{"formula": "Cu2ZnO4", "sg": "Fd-3m", "xc": "LDA", "remark": "doubtful", "total energy with respect to the I41/a structure [meV/atom]": 50.71}
{"formula": "C6H4S4", "sg": "P21/c", "case": "at 1.5 GPa", "xc": "r2SCAN+D3(BJ)", "remark": "without LO-TO splitting", "highest Γ-point phonon frequency [cm^-1]": 3237}
{"formula": "Zr4Ti2VBi", "sg": "Amm2", "xc": "PBEsol", "E_form [eV atom⁻¹]": -0.01}
{"formula": "Pb2Hg6Se4Te3S", "sg": "Fmm2", "xc": "HSE06", "mass density [g/cc]": 7.249, "mean NN distance [Å]": 2.728, "a [Å]": 9.033, "unit-cell parameter b [Å]": 9.093, "c [Å]": 26.20, "average nearest-neighbor distance at the 4-coordinate Hg site [Å]": 2.746}
{"formula": "Sr2Mo2CP2", "sg": "C2/m", "case": "(100) in-plane biaxial strain of -1%", "xc": "PBEsol", "volume per atom [Å³ per atom]": 19.3}
{"formula": "VTaNbN3", "sg": "P3m1", "xc": "r2SCAN", "volume per atom [Å³ per atom]": 10.1}
{"formula": "TiSe2", "sg": "R-3m", "case": "at 8 GPa", "experiment": "TiSe2 (1T, normal (undistorted) phase, P-3m1) at ambient pressure: band gap 0.08 eV (single crystal, ARPES)", "xc": "rev-vdW-DF2", "computed band-gap energy [eV]": 0.00}
{"formula": "Pb4O2TeSe", "sg": "Amm2", "xc": "r2SCAN", "conduction-band effective mass [m_0]": 0.43}
{"formula": "LaCoPtSi2", "sg": "P4/nmm", "xc": "r2SCAN+rVV10", "total magnetic moment per atom [μ_B/atom]": 0.13}
{"formula": "nickel", "experiment": "saturation moment per atom 0.62 μB (fcc)", "xc": "LDA", "total magnetic moment per atom [μ_B/atom]": 0.59}
{"formula": "EuNiSn3", "sg": "I4mm", "xc": "PBEsol", "remark": "doubtful: the average over energy may be far from the value at the Fermi level itself, and can even change the other way", "DOS near E_F (about ±0.2 eV) [states/eV per atom]": 0.588, "spin polarization P close to the Fermi level [%]": 42.10}
{"formula": "Ca3In4Al2", "sg": "C2/m", "xc": "PET-MAD-S 1.6 (machine-learned potential)", "min. optical phonon freq. at Γ (imag. as negative) [cm^-1]": 43.10}
{"formula": "Pd3Al", "sg": "I4/mmm", "xc": "PBEsol", "volume per atom [Å³ per atom]": 14.4}
{"formula": "Ni3Pb4", "sg": "C2/m", "case": "at the lattice parameters of Ni3Sn4", "xc": "r2SCAN", "computed band-gap energy [eV]": 0.00}
{"formula": "MnCo4In3", "sg": "R-3m", "xc": "r2SCAN", "computed band-gap energy [eV]": 0.00}
{"formula": "copper vanadium selenide", "sg": "Pmn2_1", "xc": "HSE12s", "computed E_g^dir [eV]": 1.075}
{"formula": "Ga4Al3N7", "sg": "R3m", "xc": "r2SCAN", "direction-averaged hole mass m_h (harmonic mean) [m_0]": 0.764}
{"formula": "PbBiSe2F", "sg": "P4/nmm", "case": "on the lattice of BaBiSe2F", "xc": "MS2", "conduction-band effective mass [m_0]": 0.17}
{"formula": "AgCu4PdSn2", "sg": "Pmm2", "xc": "r2SCAN", "mass density [g/cc]": 9.637, "mean NN distance [Å]": 2.699, "a [Å]": 4.437, "unit-cell parameter b [Å]": 5.688, "c [Å]": 4.820, "average nearest-neighbor distance at the 12-coordinate Pd site [Å]": 2.772}
{"formula": "Al3PO7", "sg": "R3m", "xc": "PBEsol", "Debye temperature from elastic constants [K]": 792.1}
{"formula": "La2HfN2S2", "sg": "I4/mmm", "xc": "r2SCAN", "direction-averaged hole mass m_h (harmonic mean) [m_0]": 0.369}
{"formula": "Ta4SnC2Se", "sg": "P-6m2", "case": "ε_[1-100] = +3%, uniaxial", "xc": "v2-sregTM", "DOS near E_F (about ±0.2 eV) [states/eV per atom]": 0.351}
{"formula": "Pt7Cu", "sg": "Fm-3m", "experiment": "volume 14.77 Å³/atom (diffraction)", "xc": "GFN1-xTB (tight binding)", "volume per atom [Å³ per atom]": 16.8}
{"formula": "C10H14O4Pt", "sg": "P-1", "xc": "HSE06", "remark": "doubtful", "direction-averaged hole mass m_h (harmonic mean) [m_0]": 1.935}
{"formula": "Mg3ZnPb2S4Se2", "sg": "P1", "case": "(001) in-plane biaxial strain of +0.75%", "xc": "HSE06", "distance from magnesium to the furthest atom in its first coordination sphere [Å]": 2.624, "ε_zz (z normal to the (001) plane) [%]": -0.922}
{"formula": "TaIrCoZn", "sg": "F-43m", "xc": "PBEsol", "total magnetic moment per atom [μ_B/atom]": 0.24}
{"formula": "TaNb6", "sg": "I4/mmm", "xc": "r2SCAN+SOC", "volume per atom [Å³ per atom]": 18.0}
{"formula": "ZnPbGe4N2", "sg": "P-6m2", "xc": "optB88-vdW", "volume per atom [Å³ per atom]": 18.5}
{"formula": "CrAg5P", "sg": "P4/mmm", "xc": "OFR2", "remark": "not the ground state", "DOS near E_F (about ±0.2 eV) [states/eV per atom]": 0.380, "spin polarization P close to the Fermi level [%]": 28.38, "maximum site-projected spin moment [μ_B]": 3.980}
{"formula": "neodymium cuprate", "sg": "I4/mmm", "case": "at 6 gigapascals", "xc": "PBEsol+DMFT", "largest persistent d-electron local moment in the paramagnet [μ_B]": 0.172, "largest instantaneous d-electron local moment [μ_B]": 0.766, "mass enhancement m*/m": 1.679}
{"formula": "Sn2HfO4", "sg": "P4_2/mbc", "xc": "HSE06", "volume per atom [Å³ per atom]": 17.3}
{"formula": "C4HP5", "sg": "P2_1/c", "xc": "rVV10", "remark": "without LO-TO splitting", "highest Γ-point phonon frequency [cm^-1]": 2234}